Computed values

theta-Al2O3 (space group C2/m), under uniaxial strain of +3.6% in the [100] direction, other dimensions fixed; DFT (r2SCAN); calculated E_g^dir: 5.503 eV; vs experimental value: unstrained Al2O3 (α (sapphire), R-3c): band gap = 8.8 eV
B3 MgTe, P = 4.5 GPa; B3PW91; calculated E_g^dir: 4.150 eV; vs experimental value: MgTe (F-43m) at ambient pressure: band gap = 3.6 eV
C2H6Hg (space group P21/c); mTASK; calculated E_g^dir: 6.245 eV
C2H6N10O2 (space group P-1), under biaxial strain of -2% in the (001) plane; HSE06+D3; calculated E_g^dir: 4.681 eV; ΔE vs. the undeformed cell: 2.098 meV atom⁻¹; average in-plane stress (tensile positive): -1.363 GPa
In2Ca3O6 (space group I4/mmm), P = 3 GPa; hybrid DFT (HSE06); calculated E_g^dir: 3.452 eV; median optical transition energy: 9.083 eV
C26H26Br2N2S3 (space group P-1); r2SCAN+D3(BJ); calculated E_g^dir: 1.084 eV
Hg2Mg2S3Te (space group Cm); DFT-PBEsol; calculated E_g^dir: 0.164 eV
AlGaN2 (space group Cm), -2.4% biaxial strain in (001), no Poisson relaxation; DFT-PBEsol; calculated E_g^dir: 3.221 eV
CH6N4O4 (space group P21/c); DD-r2SCANH; calculated E_g^dir: 5.513 eV
AuSr2P (space group R3m); hybrid DFT (HSE06); calculated E_g^dir: 1.160 eV; polycrystalline shear modulus in the Voigt-Reuss-Hill approximation: 15.57 GPa; modulus of elasticity (Hill average): 39.83 GPa; second-order elastic constant C11: 57.79 GPa; second-order elastic constant C12: 21.87 GPa; second-order elastic constant C13: 16.58 GPa
CdAs2 (space group I4122), under biaxial strain of +2% in the (110) plane; sX-LDA; calculated E_g^dir: 1.065 eV; median optical transition energy: 3.199 eV
C5H10N2Te2 (space group C2/c), P = 6 GPa; hybrid DFT (HSE06); calculated E_g^dir: 2.031 eV
Cd3STe2 (space group P3m1); hybrid DFT (HSE06); calculated E_g^dir: 0.975 eV
GaNaCl3Br (space group Cm), -1.2% strain applied along the [010] axis; r2SCAN-L; calculated E_g^dir: 4.231 eV
ZnCa4Te4S (space group Immm); evGW0@r2SCAN; calculated E_g^dir: 2.603 eV
GeH3F2NOS (space group P-1), P = 0.5 GPa; DFT (LDA); calculated E_g^dir: 5.364 eV